When Ge3HfZr4 (I4/mcm, No. 140) is calculated with r2SCAN meta-GGA, the shear modulus μ is 59 GPa and the Young's modulus is 154 GPa. When NiTi(PO4)2 (P21/m) (element: O) is calculated with r²SCAN+U, the surface V_O formation energy is 4.16 eV. We ran r²SCAN+rVV10 on Cs2Cd6S7 (P-421m) and found that its mass per unit volume is 4.80 g/cm3 and its cohesive energy E_c is 3.01 eV/atom. When AgO3Te (P2_1/m, No. 11) is calculated with DD-RSH-CAM with spin-orbit coupling, the calculated electronic band gap is 3.7 eV. When HgMg30Se31Zn (P4mm, No. 99) is calculated with HSE06 hybrid DFT, the calculated electronic band gap is 2.6 eV. When CeO4Th (I4_1/amd, No. 141) is calculated with r2SCAN meta-GGA, the average volume per atom is 14 Å^3/atom. When a neutral missing Bi atom in BaBiSn2 (R-3m, No. 166) is calculated with r²SCAN+rVV10, the change in net magnetic moment per vacancy is 0.00 Bohr magnetons. When a Co3Fe2(105) slab (I4/mmm, No. 139) is calculated with r2SCAN meta-GGA, the specific surface energy is 2.7 J/m². When HfO6Pb2 (P2/c, No. 13) is calculated with HSE06 hybrid DFT, the calculated E_g (direct) is 1.75 eV and the calculated SOC-corrected band gap is 1.75 eV. When BaGeRu2Sc3 (I4/mmm, No. 139) is calculated with r2SCAN meta-GGA, the bulk modulus B is 72 GPa. When As4Ba4Zr (P4_2/nmc, No. 137) is calculated with r²SCAN+rVV10, the average volume per atom is 35 Å^3/atom. We ran r²SCAN+rVV10 on Li2Se2Zn (P-4m2, No. 115) and found that its calculated electronic band gap is 2.5 eV. We ran G₀W₀@r²SCAN on BLiMgN2 (I-4m2, No. 119) (start: r²SCAN) and found that its G0W0-corrected r2SCAN minimum direct band gap is 5.82 eV and its E_g,dir − E_g (G0W0 on r2SCAN) is 0.89 eV. We ran r2SCAN meta-GGA on β-lithium orthovanadate and found that its calculated E_g (direct) is 4.51 eV. Measurements on it find an optical gap of 3.87 eV (single crystal, UV-visible transmission edge). When a neutral missing O atom in Ag8HfNb7O24 (R3, No. 146) is calculated with r2SCAN meta-GGA, the change in net magnetic moment per vacancy is 0.00 Bohr magnetons. We ran r²SCAN+rVV10 on NiPtAl2 (Fm-3m) and found that its shear modulus μ is 56 GPa and its Young's modulus is 154 GPa.